Computed values

orthorhombic CaSc2S4 (Pnma, No. 62) was studied in HSE06, where its theoretical least direct gap equals 2.26 eV.

the cubic Ga8BiAs7 (111) surface (F-43m, No. 216) was studied in r²SCAN (remark: may be polar), where its surface energy equals 0.89 J/m2.

The (110) surface plane of trippkeite (CuAs2O4) was studied in r2SCAN+U+rVV10, where its surface energy equals 0.29 J/m2.

Within HSE06, rhombohedral ordered Sr2Sn0.5Si0.5 (R-3m, No. 166) is found to have a theoretical band gap of 0.74 eV.

2H-CuScO2 was studied in r2SCAN+U, where its volume equals 12.8 Å³/atom. When it is measured, the volume is 12.78 Å³/atom (200 K, diffraction).

tetragonal PbSn2O6 (P4_2/mnm, No. 136) was studied in DD-r2SCANH with spin-orbit coupling, where its excess of the least direct gap over the band gap by DD-r2SCANH equals 0.00 eV.

Y2C electride (R-3m) was studied in r2SCAN+D4, where its bulk modulus equals 66 GPa.

Within r²SCAN, orthorhombic Hf2Ti19Al39 (Pmmm, No. 47) is found to have a volume of 15.9 Å³/atom.

Within r²SCAN, LiMgAl (Fddd) is found to have a magnetic moment of 0.00 μB/atom.

Within r2SCAN+rVV10, monoclinic Ni7PtGa16S32 (Cm, No. 8) is found to have a shear modulus of 27 GPa and a Young's modulus of 67 GPa.

pyrochlore Ca2Ta2O7 was studied in HSE06, where its theoretical least direct gap equals 3.79 eV.

Within r²SCAN, tetragonal Ta5GeB2 (I4/mcm, No. 140) is found to have a bulk modulus of 249 GPa.

Within r²SCAN, the C14 MgCo2 (0001) surface (P6_3/mmc, No. 194) is found to have a work function of 3.39 eV.

cubic CoAlF6 (Fm-3m, No. 225) was studied in r²SCAN, where its density equals 3.26 g/cm³, its energy above competing phases equals 49 meV/atom and its cohesive energy equals 4.66 eV/atom.

the orthorhombic NaAgSnTe2 (100) surface (Pnma, No. 62) was studied in r2SCAN+rVV10, where its surface energy equals 0.30 J/m2.

the rhombohedral TbH2Cl (0001) surface (R-3m, No. 166) was studied in HSE06, as a correction to r2SCAN+rVV10 (remark: 4f levels left out), where its ionisation energy by HSE06 equals 5.59 eV and its electron affinity by HSE06 at the most stable face equals 3.14 eV.

Cd10P2O4S9F4 (P1) was studied in G0W0 from r2SCAN, where its theoretical band gap by G0W0 equals 2.71 eV.

Within HSE06, NaCa4SiS4 (Pban) is found to have a theoretical least direct gap of 1.79 eV.

Within r²SCAN, hexagonal Sc3Hf2B4N3 (P6_3mc, No. 186) is found to have a volume of 10.7 Å³/atom.

Within r2SCAN+rVV10, hexagonal Ga2Te3 (P6_1, No. 169) is found to have a density of 5.54 g/cm³, an energy above competing phases of 9 meV/atom and a cohesive energy of 3.09 eV/atom. When Ga2Te3 (F-43m) is measured, the cohesive energy is 3.04 eV per atom (heats of formation). When Ga2Te3 (sphalerite, F-43m) is measured, the density is 5.75 g/cm³.

Within r²SCAN, orthorhombic Co9Ru9InGaAl16 (Pmmm, No. 47) is found to have a magnetic moment of 0.00 μB/atom.

Within r²SCAN, tetragonal ordered In2Se1.5S1.5 (I4_1md, No. 109) is found to have a formation energy of -0.71 eV/atom.

Within the study of a defect in HSE06 (on r2SCAN+rVV10's structures), interstitial H in olivine-type CaYGaO4 (Pnma) is found to have an interstitial hydrogen's donor level below the conduction-band bottom, by HSE06 of 1.40 eV, a defect's acceptor level by HSE06, above the valence-band top of 4.01 eV and a defect's deepest level by HSE06, from the nearer band edge of 1.40 eV.

Within r2SCAN+U, rhombohedral AuCrO2 (R-3m, No. 166) is found to have a volume of 12.1 Å³/atom.